Computed values

- Ag2Bi2ZrO4Se2 (No. 139), biaxially strained by +1.5% in the (001) plane: PET-OMAD-S (machine-learned potential) volume 16.4 Å³/atom
- Cd3Mg2Te5 (No. 160), biaxially strained by +2.4% in the (0001) plane: DFT (r2SCAN) volume 35.6 Å³/atom
- SbNO2F6 (No. 65): rev-vdW-DF2 (remark: doubtful: two programs disagree under rev-vdW-DF2) volume 13.5 Å³/atom
- β-tetrathiafulvalene (C6H4S4), P = 1 GPa: rVV10 volume 13.3 Å³/atom; vs experimental value: C6H4S4 (P-1) at ambient pressure: volume 14.46 Å³/atom (100 K, diffraction)
- Rb3Nb2S11 (No. 15): DFT-PBEsol volume 27.4 Å³/atom; vs experimental value: Rb3Nb2S11 (P21/c): volume 27.43 Å³/atom (diffraction)
- TiNbMo3Al3 (Pmm2): SevenNet-l3i5 (machine-learned potential) volume 16.1 Å³/atom
- ScAl2Ga2N5 (I-4m2), -0.5% biaxial strain in the (001) plane: DFT (r2SCAN) volume 11.5 Å³/atom
- wurtzite copper hydride, biaxially strained by +1.2% in the (0001) plane: SevenNet-l3i5+D3(BJ) (machine-learned potential) volume 7.7 Å³/atom; vs experimental value: unstrained CuH (P63mc): volume 8.36 Å³/atom (diffraction)
- Pt8Cu (I4/mmm): PET-OMat-S (machine-learned potential) volume 15.2 Å³/atom
- CaLaIrPt (No. 38): DFT-PBEsol volume 22.7 Å³/atom
- SrZrP2O8 (No. 164): DFT (r2SCAN) volume 14.0 Å³/atom
- Mo2ZrTiSi4 (Pm): PET-OMAD-S (machine-learned potential) volume 14.7 Å³/atom
- Ba8Sn3GeP8 (P1), -1.6% biaxial strain in the (001) plane: DFT-PBEsol volume 29.4 Å³/atom
- BaCu2P2 (P4/nmm), +1.5% biaxial strain in the (001) plane: DFT (r2SCAN) volume 18.5 Å³/atom
- CoNiRhSe4 (No. 8): DFT (r2SCAN) (remark: doubtful: the cells may be in different spin or electronic states, so their differences needn't come from the stated change) volume 17.0 Å³/atom
- TlSe-type InGaSe2 (No. 140), P = 2 GPa: PET-MAD-S 1.6 (machine-learned potential) volume 24.4 Å³/atom